CuAu-type In0.5Ga0.5P by DFT-r2SCAN => volume per atom 22.9 Å3/atom
Ge3Si4C3 [R3m] by DFT-r2SCAN => volume per atom 15.0 Å3/atom
In4Al3P4Bi3 [R3m] by DFT-PBEsol => volume per atom 27.9 Å3/atom
MoNb [Pm-3m] by DFT-PBEsol => volume per atom 16.3 Å3/atom
perovskite ScYO3 by PET-OMAD-S (machine-learned potential) => volume per atom 12.1 Å3/atom
AlInAuCuTe4 [I-4], (110) biaxial strain, ε = -0.8% by r²SCAN+rVV10+SOC => volume per atom 29.4 Å3/atom
Ir2UGe2 [I4/mmm] by DFT-HSE06 (remark: not the ground state; doubtful) => volume per atom 18.0 Å3/atom
PdCo2GeSi2 [P4/mmm] by PET-OMat-S (machine-learned potential) => volume per atom 12.7 Å3/atom
BSe [P63/mmc] by r²SCAN+rVV10 => volume per atom 13.3 Å3/atom
Cd4S2SeTe [P-4m2] by revTPSS => volume per atom 28.8 Å3/atom
Rb2K2AuBr2Cl [P2/m] by PET-OMat-S (machine-learned potential) => volume per atom 39.8 Å3/atom
AgScLa2 [I4/mmm] by DFT-r2SCAN => volume per atom 28.5 Å3/atom
ordered Cd0.2Zn0.8O [I4/mmm], (001) biaxial strain, ε = -1% by DFT-HSE06 => volume per atom 10.5 Å3/atom
Cu2CdSrAs2 [P-3m1] by PET-MAD-S 1.6 (machine-learned potential) => volume per atom 19.7 Å3/atom
α-Si3N4 [P31c] by DFT-r2SCAN => volume per atom 10.4 Å3/atom; vs measured: volume 10.49 Å³/atom (diffraction)
PbNiH6 [R-3m] by DFT-HSE06 => volume per atom 9.1 Å3/atom
Zr5MnSb3 [P63/mcm], no spin by DFT-PBEsol => volume per atom 20.2 Å3/atom
BiIn2As [P-4m2] by DFT (LDA) => volume per atom 32.3 Å3/atom
AuMn3N [P-4m2], (110) biaxial strain, ε = +3% by MACE-MPA-0 (machine-learned potential) => volume per atom 13.1 Å3/atom
wolframite-type NbInO4 by LAK => volume per atom 12.6 Å3/atom; vs measured: volume 11.96 Å³/atom (diffraction)
Bi2Pb7 [P-31m], (0001) biaxial strain, ε = -1.6% by PET-OMAD-S (machine-learned potential) => volume per atom 29.6 Å3/atom
Fe2CaSi2 [I4/mmm], uniaxial strain ε = -2% along [001] by DFT-PBEsol => volume per atom 14.8 Å3/atom
C6H10O3 [P32] by rVV10 (remark: doubtful: two programs disagree under rVV10) => volume per atom 8.3 Å3/atom; vs measured: volume 8.81 Å³/atom (180 K, diffraction)
Nb2MoNi [Fm-3m] by BEEF-vdW => volume per atom 15.9 Å3/atom